PBEsol predicts that Hf2N5TiZr2 (space group Immm) has a volume of 11.2 Å³/atom.
r²SCAN gives PdTe2 (space group P-3m1) a volume of 25.1 Å³/atom. Measurements on it find a volume of 23.90 Å³/atom (113 K, diffraction).
PBEsol predicts that GaInN2 (space group P3m1) has a volume of 13.4 Å³/atom.
PBEsol predicts that MnRu (space group Amm2) has a volume of 12.0 Å³/atom.
PBEsol predicts that AlCl6Cs2Na (space group Fm-3m) has a volume of 26.6 Å³/atom.
PBE gives CNNbTa (space group Cm) (at 3 GPa) a volume of 11.1 Å³/atom.
PET-OMAD-S (machine-learned potential) predicts that C2Ge2PbSi3 (space group Pm) (at 20 GPa) has a volume of 14.0 Å³/atom.
PBEsol gives Al2B2N3P (space group P3m1) a volume of 9.8 Å³/atom.
SevenNet-l3i5 (machine-learned potential) gives BaO3Sr2 (space group P-3m1) (P-3m1 order with 33% unlike pairs) a volume of 19.0 Å³/atom.
PBEsol predicts that Cu3Ge (space group P-6m2) has a volume of 12.9 Å³/atom.
PET-OMat-S (machine-learned potential) predicts that AlC6Ta8Ti (space group P-6m2) (-2% uniaxial strain along [11-20]) has a volume of 12.9 Å³/atom.
PBEsol gives double perovskite Ba2FeMoO6 (space group Fm-3m) (+0.75% uniaxial strain along [111]) a volume of 13.1 Å³/atom. Measurements on unstrained Ba2FeMoO6 (Fm-3m) find a volume of 13.13 Å³/atom (diffraction).
PBE predicts that AlGaIn4Sb6 (space group P3m1) (-2.4% biaxial strain in the (0001) plane) has a volume of 33.2 Å³/atom.
PET-OMAD-S+D3(BJ) (machine-learned potential) gives PbSrTi2O6 (space group P4mm) a volume of 11.7 Å³/atom.
PBE+D3 gives AgBa2Sb (space group Fm-3m) (remark: doubtful) a volume of 33.8 Å³/atom.
SevenNet-0 (machine-learned potential) gives Bi2Ni3Sn2 (space group Cm) (at 9 GPa) a volume of 18.1 Å³/atom.
r²SCAN predicts that O3SnZr (space group Pm-3m) (at 5 GPa) has a volume of 13.9 Å³/atom.
PBE+D3(BJ) gives AlLaTe3 (space group I-4m2) a volume of 36.4 Å³/atom.
PET-OMat-S (machine-learned potential) predicts that EuGeN2 (space group P3m1) (-2% biaxial strain in the (0001) plane) has a volume of 16.0 Å³/atom.
r²SCAN predicts that B3GaSb4 (space group Amm2) has a volume of 20.7 Å³/atom.
MACE-MPA-0 (machine-learned potential) predicts that As5In6Sb (space group P3m1) has a volume of 30.8 Å³/atom.
PET-OMat-S (machine-learned potential) predicts that HfMoN2 (space group P-6m2) has a volume of 10.9 Å³/atom.
PBE gives As2CdGe (space group Amm2) a volume of 26.9 Å³/atom.
PBEsol predicts that Co2Fe3Ni7 (space group Pmm2) (+2.4% biaxial strain in the (001) plane) has a volume of 10.8 Å³/atom.